## Sc2Pd2Sn (space group P4/mbm)
DFT (PBEsol) results
N(E) within ~0.4 eV of E<sub>F</sub>: 0.515 states/eV per atom
Hill shear modulus: 38.01 GPa
E<sub>VRH</sub>: 102.7 GPa
C11: 169.6 GPa
C12: 89.30 GPa
C13: 94.88 GPa

## (11-20)-oriented NaGeP surface (space group P6<sub>3</sub>mc, No. 186), film 5.4 angstroms in thickness
r²SCAN+rVV10 results
ionization energy: 4.0 eV

## Bi<sub>2</sub>In<sub>6</sub>Au (space group P2/m, No. 10)
r2SCAN meta-GGA results
N(E) within ~0.2 eV of E<sub>F</sub>: 0.407 states/eV per atom

## AgCd2GaSe4 (space group I-42m)
HSE06 hybrid DFT results
computed smallest valence-to-conduction band gap at the same k-point: 1.396 eV
expt.: AgCd2GaSe4 (Pmn21): band gap 1.7 eV (293 K, optical absorption edge)

## TaIrAl (space group P-62m), neutral Ta-on-Al antisite, 27-atom cell, from the pure elements
HSE06 hybrid DFT results
remark: doubtful: it includes the strain energy of another functional's geometry
E<sub>f</sub>: 1.8 eV

## MoW<sub>3</sub>S<sub>4</sub>Te<sub>4</sub> (space group Cm, No. 8)
rVV10 results
remark: without LO-TO splitting
highest Γ-point phonon frequency: 384 1/cm

## CuSr<sub>2</sub>Ba<sub>2</sub> (space group P4/mmm, No. 123), neutral Sr-on-Ba antisite (14-fold site), 30-site supercell, all Δμ = 0 relative to the elemental phases
r²SCAN+SOC results
E<sub>f</sub>: 0.0 eV

## (110)-oriented MnMgF<sub>4</sub> surface (space group C2/c, No. 15), film 9.2 angstroms in thickness
DFT (PBEsol) results
magnetic moment per atom: 0.8 μ_B/atom

## KCNSe (space group P2<sub>1</sub>/c, No. 14), Rb dopant on a K site, substituted fraction x = 1/8
r2SCAN meta-GGA results
remark: doubtful: the cell isn't fully relaxed
substitution energy E<sub>sub</sub>: 0.0 eV

## MnV<sub>2</sub>Br<sub>6</sub> (space group C2/m, No. 12), two-dimensional (2D) nanosheet, layer count 2
r²SCAN+rVV10 results
remark: not the ground state; doubtful
harmonic mean of the directional hole effective masses: 5.192 m0

## (110)-oriented Zn<sub>3</sub>Cu<sub>2</sub>Ag surface (space group P4/mmm, No. 123), film 4.0 angstroms in thickness
r²SCAN+SOC results
remark: doubtful
N(E) within ~0.2 eV of E<sub>F</sub>: 0.375 states/eV per atom

## (010)-oriented AlGa<sub>2</sub>P<sub>3</sub> surface (space group Cc, No. 9), film 5.8 angstroms in thickness
HSEsol results
electron affinity χ: 4.8 eV

## In<sub>2</sub>Zn<sub>3</sub>Se<sub>6</sub> (space group P3m1, No. 156), neutral Cu interstitial defect, calculated in a cell of 33 atoms
rev-vdW-DF2 results
remark: doubtful: the moment doesn't fit the electron count, so bands are partly filled on this k-mesh
total spin magnetic moment of the cell: 0.761 μ_B
largest single-site spin moment (m<sub>max</sub>): 0.042 μ_B

## SmPdZn (space group P-62m)
HSE06 hybrid DFT results
N(E) within ~0.2 eV of E<sub>F</sub>: 0.872 states/eV per atom
spin polarization ratio near the Fermi energy: 56.51 %
largest single-site spin moment (m<sub>max</sub>): 5.492 μ_B

## NbCrPt14 (space group P-1)
MACE-MPA-0 (machine-learned potential) results
formation energy: -0.2 eV per atom

## (10-10)-oriented Ga<sub>6</sub>YCa<sub>2</sub> surface (space group P6/mmm, No. 191), film 6.3 angstroms in thickness
DFT (PBEsol) results
surface energy γ: 1.0 J/m²

## Fe3Pt (space group R-3m)
DFT (PBEsol) results
N(E) within ~0.2 eV of E<sub>F</sub>: 0.692 states/eV per atom
⟨v<sub>F</sub>⟩: 4.143 10⁵ m/s
spin polarization ratio near the Fermi energy: -52.01 %
largest single-site spin moment (m<sub>max</sub>): 2.766 μ_B
expt.: Fe3Pt (ordered fcc, Pm-3m): ordered moment 2.7 μB (for Fe)

## Mg3Pd2AuGa3 (space group P-62m), neutral Ga vacancy, 27-atom cell
r2SCAN meta-GGA results
N(E) within ~0.4 eV of E<sub>F</sub>: 0.325 states/eV per atom

## Co<sub>3</sub>RhMn<sub>4</sub> (space group I4/mmm, No. 139), neutral Co-on-Rh antisite, calculated in a cell of 32 atoms
r²SCAN+rVV10 results
N(E) within ~0.4 eV of E<sub>F</sub>: 0.757 states/eV per atom
spin polarization ratio near the Fermi energy: 60.80 %
total spin magnetic moment of the cell: 65.11 μ_B
largest single-site spin moment (m<sub>max</sub>): 3.228 μ_B

## PdBa<sub>2</sub>O<sub>2</sub>F<sub>2</sub> (space group I4/mmm, No. 139), K dopant on a Ba site, substituted fraction x = 1/10
BLYP results
remark: doubtful: it includes the strain energy of another functional's geometry
substitution energy E<sub>sub</sub>: 3.5 eV

## (001)-oriented alpha-cristobalite BeF<sub>2</sub> surface, film 6.6 angstroms in thickness
HSE06 hybrid DFT results
computed energy band gap: 9.1 eV

## Ga<sub>2</sub>Hf<sub>5</sub>C<sub>3</sub> (space group C2/m, No. 12), neutral Ga vacancy, calculated in a cell of 30 atoms
r²SCAN+D3(BJ) results
N(E) within ~0.4 eV of E<sub>F</sub>: 0.319 states/eV per atom

## Ba2Y2Bi2S (space group I4/mmm), (100) surface, 10.3 Å film
r2SCAN meta-GGA results
surface energy γ: 0.6 J/m²

## (11-20)-oriented PtLa<sub>2</sub>Se surface (space group P6<sub>3</sub>/mmc, No. 194), film 8.2 angstroms in thickness
r2SCAN meta-GGA results
surface energy γ: 0.9 J/m²